Computed values

tetragonal LiGaO2 [P4/mmm]
functional: DFT (PBEsol)
lattice constant a: 2.958 angstrom
lattice parameter c: 3.818 angstrom
volumetric mass density: 5.400 g cm⁻³
average nearest-neighbor distance: 1.909 angstrom
average distance from Ga to its 6 nearest neighbors: 2.031 angstrom
lab value: LiGaO2 (orthorhombic, point group mm2, Pna21): density 4.187 g/cm³ (single crystal)

monoclinic GaAl5P5As [Cm], sulfur atom occupying a phosphorus lattice site (S_P) (site 1 of 5), x_S = 10%
functional: DFT (PBE)
lattice constant a: 17.09 angstrom
unit cell dimension b: 3.911 angstrom
lattice parameter c: 7.807 angstrom
doped-site bond distance d_avg, averaged over the 4 nearest neighbours: 2.448 angstrom
relative change in volume per atom: -0.639 %

tetragonal K2MgH4 [I4/mmm], oxygen atom occupying a hydrogen lattice site (O_H) (2-fold site), 12.5% O doping, +3.6% biaxial strain in the (001) plane
functional: DFT (PBEsol)
lattice constant a: 4.135 angstrom
lattice parameter c: 13.12 angstrom
doped-site bond distance d_avg, averaged over the 2 nearest neighbours: 1.946 angstrom
relative change in volume per atom: -0.371 %

orthorhombic Ti2CN [Cmmm]
functional: r2SCAN meta-GGA
lattice constant a: 4.285 angstrom
unit cell dimension b: 12.86 angstrom
lattice parameter c: 4.281 angstrom
volumetric mass density: 5.144 g cm⁻³
average nearest-neighbor distance: 2.125 angstrom
shortest interatomic distance: 2.114 angstrom

triclinic NbMoGe2Si2 [P1]
functional: DFT (PBE)
lattice constant a: 3.305 angstrom
unit cell dimension b: 4.741 angstrom
lattice parameter c: 6.627 angstrom
volumetric mass density: 7.173 g cm⁻³
average nearest-neighbor distance: 2.680 angstrom
average distance from Nb to its 10 nearest neighbors: 2.731 angstrom

monoclinic ordered Cd0.4Hg0.2Zn0.4S [Cm]
functional: DFT (PBE)
lattice constant a: 13.43 angstrom
unit cell dimension b: 4.042 angstrom
lattice parameter c: 9.980 angstrom
volumetric mass density: 5.020 g cm⁻³
average nearest-neighbor distance: 2.444 angstrom
∠(a, c) of the conventional cell: 119.0 deg

Ba3N [P63/mcm]
functional: DFT (PBE)
lattice constant a: 7.710 angstrom
lattice parameter c: 7.057 angstrom
lab value: a = 7.642, c = 7.05 Å (293 K)

TiZrCN [P4/mmm], Mo substituting for Ti, 1 in 8
functional: r2SCAN meta-GGA
lattice constant a: 3.207 angstrom
lattice parameter c: 4.430 angstrom
doped-site bond distance d_avg, averaged over the 6 nearest neighbours: 2.312 angstrom
relative change in volume per atom: -0.039 %

cubic EuB6 [Pm-3m]
functional: DFT (PBEsol)
lattice constant a: 4.127 angstrom
lab value: a = 4.18 Å (CaB6 type)

orthorhombic In4NSb3 [Amm2]
functional: DFT-LDA
lattice constant a: 4.247 angstrom
unit cell dimension b: 8.675 angstrom
lattice parameter c: 12.15 angstrom

Na5H7Se4O18 [P-1]
functional: DFT (PBE)
lattice constant a: 6.094 angstrom
unit cell dimension b: 7.422 angstrom
lattice parameter c: 10.07 angstrom
lab value: a = 5.954 Å (diffraction, on the paper's own axes)

triclinic PbSnTe2 [P-1]
functional: DFT (PBE)
lattice constant a: 4.588 angstrom
unit cell dimension b: 7.947 angstrom
lattice parameter c: 7.956 angstrom